DFT results

According to PBE0, rock salt PbSe (No. 225) has a theoretical band gap of 1.4 eV. Measurements on it find a band gap of 0.26 eV (295 K, optical absorption edge).